Computed values

Calculations on Si substituting for Ga in zinc-blende GaN (space group F-43m) (1 in 16) with optB88-vdW (remark: doubtful: it includes the strain energy of another functional's geometry) yield a substitution energy of -0.01 eV. Calculations on a C atom occupying a N lattice site (CN) in GeSi2N4 (space group I-42d) (1 out of 16) with HSE06@PBE yield a calculated gap between filled and empty levels of 2.260 eV, a net spin moment of the cell of 1 μB and a largest spin moment on one atom of 0.228 μB. With DFT (PBE), we obtain for CoPtGeSi(100) (space group P21) (t_film = 8.9 Å) a density of states within about 0.2 eV of the Fermi level of 0.343 states/eV per atom. With SCAN, we obtain for an ultrathin sheet of ordered Hf0.25Zr0.5Ti0.25S2 (remark: doubtful: it includes the strain energy of another functional's geometry) an energy of mixing from Hf3TiS8 and Zr3TiS8 as such sheets of -0.025 meV/atom. In the lab, MnPt3 (Pm-3m) shows a volume of 14.83 Å³/atom (diffraction). Calculations on L12 MnPt3 with DFT (PBEsol) yield a volume of 14.5 Å³ per atom. With r2SCAN meta-GGA, we obtain for an Ag atom occupying a Ni lattice site (AgNi) in C15 ScNi2 (1 out of 16) a density of states within about 0.4 eV of the Fermi level of 0.746 states/eV per atom. With DFT (PBE), we obtain for a neutral In vacancy (VIn) (next to 1 C and 3 O) in In2CO (space group R3m) (28 atoms/cell) a mean outward shift of the defect site's first shell of neighbours of 0.651 Å and a largest shift of a host atom of 1.113 Å. With r2SCAN meta-GGA, we obtain for ordered Sc0.5In0.5N (space group P4/mmm) a calculated smallest direct gap of 1.315 eV. Experiment gives ZrO2 (phase not stated) an electron affinity of 2.5 eV. With r²SCAN+D3(BJ), we obtain for the (101) surface of ZrO2 (space group P42/nmc) (14.7 Å film) an electron affinity of 2.89 eV. Calculations on a (010) slab of TiVS2 (thickness ≈ 12 Å, indices referred to the ordered cell, Cr substituted for the outermost Ti) with rVV10 (remark: doubtful) yield a magnetic moment of 0.25 μB per atom. Experimentally, Sr2MgB2O6 (C2/m) has a volume of 11.35 Å³/atom (113 K, diffraction). With DFT (PBE), we obtain for Sr2MgB2O6 (space group C2/m) a volume of 11.7 Å³ per atom. Calculations on ordered InGa0.5Al0.5O3 (space group Cm) with PBE+D3 yield an electron effective mass of 0.22 electron masses.